DFT results

- K3TaSeTe3 (R3m), +2.4% uniaxial strain along [1-100]: DFT-HSE06 lattice constant a 12.45 Å, lattice constant c 7.089 Å, density 4.078 g/cm³, mean distance to the nearest neighbour 2.812 Å, shortest distance from K to its first shell of neighbours 3.270 Å, longest distance from K to its first shell of neighbours 3.701 Å
- Ba1 F6 Te1 (C2/m), constrained to the SrTeF6 lattice: DFT-r2SCAN (remark: doubtful: a control may not isolate what it is meant to, or may not be quite as described) mean electronic relative permittivity 2.159
- Si2 Zr1 (Cmcm): DFT-PBEsol volume 16.3 Å³ per atom; vs measured: volume 16.79 Å³/atom (diffraction)
- Au1 Br1 Ca2 O2 (R-3m): vdW-DF3-opt2 electron effective mass 0.56 electron masses
- ordered In0.75Ga0.25N (P-43m): HISS computed smallest direct gap 1.780 eV
- F6 Sn1 Sr1 (Fm-3m): r²SCAN+SOC electron effective mass 0.71 electron masses
- Co1 Fe1 Rh1 Si1 (F-43m), +1% [001] uniaxial strain: HSE12s magnetic moment 1.50 μB per atom
- hexagonal Gd2O3, +1.12% shear deformation between [1-100] and [0001]: DFT-PBEsol mean distance to the nearest neighbour 2.295 Å, shortest distance from Gd to its first shell of neighbours 2.227 Å, longest distance from Gd to its first shell of neighbours 2.600 Å
- In3 V4 (P6/mmm), constrained to the Ti4In3 lattice: DFT-r2SCAN (remark: doubtful) lowest optical phonon at the zone centre (negative if imaginary) -42.62 cm⁻¹
- As1 Ca2 O7 V1 (Cm), +0.5% [100] uniaxial strain: PET-MAD-S 1.6 (machine-learned potential) energy relative to the unstrained cell 0.119 meV/atom, uniaxial stress, positive in tension 0.526 GPa
- Se2 Te1 Zn3 (C222): DFT-PBEsol electron effective mass 0.09 electron masses
- Zn5Se2Te3 (R3m): DFT-PBEsol formation energy -0.48 eV per atom
- Ag1 Au4 Mg2 (I4/mmm): r²SCAN+rVV10 density of states within about 0.2 eV of the Fermi level 0.318 states/eV per atom
- Si2CGe (R3m): DFT-PBEsol volume 14.8 Å³ per atom
- Zr2As (I4/mmm): rev-vdW-DF2 (remark: doubtful: it includes the strain energy of another functional's geometry) formation energy -0.93 eV per atom
- Au1 K1 Na2 Se2 (Pnnm): DFT-r2SCAN shear modulus (Hill average) 10.54 GPa, Young's modulus (Hill average) 27.24 GPa, Poisson's ratio (Hill average) 0.292, longitudinal speed of sound in a polycrystal 2.815 km/s, transverse speed of sound in a polycrystal 1.524 km/s
- Ag1 Cl3 Na2 (Immm), ε_biax = +2% in the (001) plane, all other strains zero: DFT-r2SCAN computed smallest direct gap 3.487 eV
- ordered Hg0.25Mg0.75Te (Amm2), +2% [001] uniaxial strain, lateral dimensions fixed: DFT-r2SCAN (remark: without LO-TO splitting) highest zone-center phonon 274 cm⁻¹
- IrPtNi2Si2 (P4mm): DFT-r2SCAN lowest optical phonon at the zone centre (negative if imaginary) 97.28 cm⁻¹
- Br3 H2 I1 Sc2 (P3m1): rVV10 lowest optical phonon at the zone centre (negative if imaginary) 18.90 cm⁻¹
- Hf2Ru6C (Fm-3m): MACE-MPA-0 (machine-learned potential) formation energy -0.41 eV per atom
- Ag1 Cd1 Ge1 Na1 Se4 (I-4): WC formation energy -0.45 eV per atom
- SrPt2Ga3 (P6/mmm): DFT-PBEsol density of states within about 0.2 eV of the Fermi level 0.591 states/eV per atom, shear modulus (Hill average) 38.45 GPa, Young's modulus (Hill average) 103.1 GPa, elastic constant C11 137.4 GPa, elastic constant C12 66.06 GPa, elastic constant C13 97.83 GPa
- HfTaW (Imma): PET-MAD-S 1.6 (machine-learned potential) (remark: without LO-TO splitting) highest zone-center phonon 228 cm⁻¹
- ordered Sc0.75Al0.25N (Pm-3m), at p = 20 GPa: GW (G₀W₀@HSE06) computed smallest direct gap 1.579 eV
- Ga1 In1 P1 Sb1 (Pmm2), -1.5% [100] uniaxial strain: DFT-r2SCAN energy relative to the unstrained cell 1.718 meV/atom, uniaxial stress, positive in tension -1.363 GPa
- Zn5S2Te3 (I-4m2): MACE-MPA-0 (machine-learned potential) elastic constant C44 29.66 GPa, Poisson's ratio (Hill average) 0.312, longitudinal speed of sound in a polycrystal 3.958 km/s, transverse speed of sound in a polycrystal 2.070 km/s, elastic Debye temperature 233.3 K
- Ga1 Ta3 (P4/mmm): PET-OMAD-S (machine-learned potential) volume 17.0 Å³ per atom
- Mg5SSe4 (R3m): DFT-PBEsol elastic Debye temperature 256.4 K
- As1 Na1 O6 Ti2 (C2/m): MACE-MPA-0 (machine-learned potential) shear modulus (Hill average) 35.12 GPa, Young's modulus (Hill average) 90.21 GPa, Poisson's ratio (Hill average) 0.284, longitudinal speed of sound in a polycrystal 5.872 km/s, transverse speed of sound in a polycrystal 3.224 km/s, elastic Debye temperature 441.5 K
- Al6 Ir1 Pt4 Rh1 (I4/mmm): DFT-PBEsol density of states within about 0.4 eV of the Fermi level 0.312 states/eV per atom, shear modulus (Hill average) 61.35 GPa, Young's modulus (Hill average) 166.1 GPa, elastic constant C11 290.3 GPa, elastic constant C12 129.7 GPa, elastic constant C13 171.8 GPa
- Au1 Cl6 Cs2 Cu1 (I4/mmm): DFT-PBEsol volume 27.0 Å³ per atom